Computed values

EuO in Fm-3m by vdW-DF3-opt2 -> atomic volume 15.7 Å³/atom; vs experiment: volume = 17.01 Å³/atom (diffraction)
chalcopyrite AgAlTe2 by revTPSS -> atomic volume 30.4 Å³/atom; vs experiment: volume = 29.31 Å³/atom (diffraction)
α-B4Na2O7 in #2 by DFT (r2SCAN) -> lattice parameter a 6.506 angstrom, lattice parameter b 8.610 angstrom, c 10.428 angstrom, α 93.07 degrees, β 94.88 degrees, lattice angle γ 90.52 degrees
β-AlF6K3 in #87 by BEEF-vdW -> lattice parameter a 13.673 angstrom, c 8.812 angstrom